## La3NOS2 (space group C2/m)
DD-RSH-CAM results
calculated largest gap near EF: 3.369 eV
calculated energy gap between occupied and unoccupied states: 3.369 eV

## Ac2MnO2Se2 (space group P-1), neutral Se interstitial, 28-atom cell
HSE06 results
calculated largest gap near EF: 2.743 eV
calculated energy gap between occupied and unoccupied states: 2.743 eV
total magnetization of the cell: 0.000 μ_B
largest local spin magnetic moment μ_spin: 4.242 μ_B

## chalcopyrite copper gallium sulfide, C_Ga, with 10% carbon
HSE06 results
remark: doubtful: the cell's symmetry or starting geometry may have kept it from a lower structure
calculated largest gap near EF: 1.447 eV
calculated energy gap between occupied and unoccupied states: 0.000 eV
experiment: undoped CuGaS2 (I-42d): band gap = 2.43 eV

## cadmium sulfide (CdS) (space group Pmmn), As_S (site 1 of 2), 1 in every 12 substituted
sX-LDA results
remark: doubtful: the moment doesn't fit the electron count, so bands are partly filled on this k-mesh
calculated largest gap near EF: 1.048 eV
calculated energy gap between occupied and unoccupied states: 0.000 eV
total magnetization of the cell: 0.501 μ_B
largest local spin magnetic moment μ_spin: 0.155 μ_B
experiment: undoped CdS (phase not stated): band gap = 2.4 eV (direct, bulk)

## hexagonal GST-147 (space group P-3m1)
MS-B86bl results
calculated largest gap near EF: 0.271 eV
calculated energy gap between occupied and unoccupied states: 0.271 eV
experiment: GeSb4Te7 (amorphous): optical gap = 0.5 eV (film, optical transmission)

## elpasolite cesium sodium lanthanum chloride (space group Fm-3m), Cl_i^{0}, periodic cell with 30 atoms
HSE06 results
remark: doubtful: the cell's symmetry or starting geometry may have kept it from a lower structure
calculated largest gap near EF: 4.339 eV
calculated energy gap between occupied and unoccupied states: 0.000 eV
largest local spin magnetic moment μ_spin: 0.422 μ_B

## calcium iodide (CaI2) (space group R-3m)
rVV10 results
calculated largest gap near EF: 3.186 eV
calculated energy gap between occupied and unoccupied states: 3.186 eV
experiment: CaI2 (P-3m1): band gap = 6.0 eV

## skippenite (Bi2Se2Te) (space group R-3m), Br substituting for Se, 1 in 14
LDA results
calculated largest gap near EF: 0.497 eV
calculated energy gap between occupied and unoccupied states: 0.000 eV
experiment: undoped Bi2Se2Te (alloy, R-3m): band gap = 0.25 eV (ARPES at 10-80 K)

## Cd4Hg3Te7 (cadmium mercury telluride) (space group Cm)
HSE06 results
calculated largest gap near EF: 0.610 eV
calculated energy gap between occupied and unoccupied states: 0.610 eV

## cooperite (platinum(II) sulfide), Sc_Pt, 1 in every 16 substituted
r2SCAN+SOC results
calculated largest gap near EF: 0.648 eV
calculated energy gap between occupied and unoccupied states: 0.000 eV
experiment: undoped PtS (tetragonal, B17, P42/mmc): optical gap = 0.8 eV (polycrystal)

## PbZr3O7 (lead zirconium oxide) (space group P21/m), F_O (site 6 of 7), 1 in every 28 substituted
DD-RSH-CAM results
calculated largest gap near EF: 2.901 eV
calculated energy gap between occupied and unoccupied states: 1.707 eV
total magnetization of the cell: 1 μ_B
largest local spin magnetic moment μ_spin: 0.102 μ_B

## Cd3STe2 (space group P3m1), V_Te^{0} (site 4 of 4), periodic cell with 48 atoms
RS-DDH results
calculated largest gap near EF: 1.087 eV
calculated energy gap between occupied and unoccupied states: 1.087 eV

## thortveitite-type indium disilicate, Pb_In, 1 in every 6 substituted
r2SCANh results
calculated largest gap near EF: 2.331 eV
calculated energy gap between occupied and unoccupied states: 1.040 eV
total magnetization of the cell: 1 μ_B
largest local spin magnetic moment μ_spin: 0.290 μ_B

## GdCuO2 (gadolinium copper oxide) (space group P63/mmc)
B1WC results
calculated largest gap near EF: 3.877 eV
calculated energy gap between occupied and unoccupied states: 3.877 eV
largest local spin magnetic moment μ_spin: 6.821 μ_B

## H2NiC2N4 (space group Pnnm), Sb_Ni, 1 in every 4 substituted
optB88-vdW results
remark: doubtful
calculated largest gap near EF: 0.810 eV

## Ga7AlTe4Se4 (space group P3m1)
r2SCAN results
calculated largest gap near EF: 0.526 eV
calculated energy gap between occupied and unoccupied states: 0.526 eV

## Ga2AlN2P (space group Imm2)
B3LYP results
calculated largest gap near EF: 1.533 eV
calculated energy gap between occupied and unoccupied states: 1.533 eV

## lithium tetraiodogallate (LiGaI4) (space group I-4)
PBEsol results
calculated largest gap near EF: 2.534 eV
calculated energy gap between occupied and unoccupied states: 2.534 eV

## Sc3GaO6 (scandium gallium oxide) (space group Cmc21), V_Ga^{0}, periodic cell with 40 atoms
LDA results
calculated largest gap near EF: 3.434 eV
calculated energy gap between occupied and unoccupied states: 0.194 eV

## trirutile nickel tantalate, Mn_Ni, 1 in every 4 substituted
HSE06 results
calculated largest gap near EF: 2.690 eV
calculated energy gap between occupied and unoccupied states: 2.690 eV
total magnetization of the cell: 11 μ_B
largest local spin magnetic moment μ_spin: 4.351 μ_B

## sodium lanthanum titanate (NaLaTi2O6) (space group R3), Ti_La^{0}, periodic cell with 40 atoms
r2SCAN results
calculated largest gap near EF: 2.184 eV
calculated energy gap between occupied and unoccupied states: 0.687 eV

## K6CuSi2O8 (space group P-1), S_O (site 3 of 4), with 6.25% sulfur
HSE06 results
calculated largest gap near EF: 2.922 eV
calculated energy gap between occupied and unoccupied states: 2.922 eV
total magnetization of the cell: 2 μ_B
largest local spin magnetic moment μ_spin: 0.679 μ_B

## K2NaAlP2 (potassium sodium aluminum phosphide) (space group Ibam), Ba_K, 1 in every 8 substituted
HSE06 results
remark: doubtful: the moment doesn't fit the electron count, so bands are partly filled on this k-mesh
calculated largest gap near EF: 1.957 eV
calculated energy gap between occupied and unoccupied states: 0.000 eV
total magnetization of the cell: 0.750 μ_B
largest local spin magnetic moment μ_spin: 0.042 μ_B

## InGa5AlSb7 (indium gallium aluminum antimonide) (space group Cm), Ge_Sb (site 4 of 7), 1 in every 21 substituted
HSE06 results
calculated largest gap near EF: 0.577 eV
calculated energy gap between occupied and unoccupied states: 0.000 eV

## Pb8S4Se3Te (space group P-1), neutral Te-on-S antisite (site 1 of 2), 32-atom cell
HSE06 results
calculated largest gap near EF: 0.801 eV
calculated energy gap between occupied and unoccupied states: 0.801 eV

## InCdTiCl6 (indium cadmium titanium chloride) (space group P312)
HSE06 results
remark: doubtful
calculated largest gap near EF: 2.550 eV

## thortveitite-type scandium pyrogermanate, Si_Ge, 1 in every 6 substituted
HSE06 results
calculated largest gap near EF: 6.484 eV
calculated energy gap between occupied and unoccupied states: 6.484 eV

## MgAg2SnSe4 (space group I-4)
HSE06 results
calculated largest gap near EF: 1.313 eV
calculated energy gap between occupied and unoccupied states: 1.313 eV

## Cd2GeAs4 (space group Pnma), Pb substituting for Ge, 1 in 4
B1WC results
calculated largest gap near EF: 0.736 eV
calculated energy gap between occupied and unoccupied states: 0.736 eV

## indium sulfide (In2S3) (space group R-3c), Nb_In, 1 in every 12 substituted
DD-PBE0 results
remark: doubtful: the k-mesh, or the interpolation on it, may be too coarse
calculated largest gap near EF: 0.773 eV
calculated energy gap between occupied and unoccupied states: 0.000 eV
total magnetization of the cell: 0.500 μ_B
largest local spin magnetic moment μ_spin: 0.336 μ_B
experiment: undoped In2S3 (β, I41/amd): band gap = 2.0 eV (direct)

## NaNiAsO4 (space group P-1), V_As^{0}, periodic cell with 42 atoms
HSE06 results
calculated largest gap near EF: 2.227 eV
calculated energy gap between occupied and unoccupied states: 2.227 eV
total magnetization of the cell: 13 μ_B
largest local spin magnetic moment μ_spin: 1.756 μ_B

## Si2GeSn (space group P1), Sb_Sn (next to 4 Si), 1 in every 8 substituted
HSE06 results
calculated largest gap near EF: 0.296 eV
calculated energy gap between occupied and unoccupied states: 0.000 eV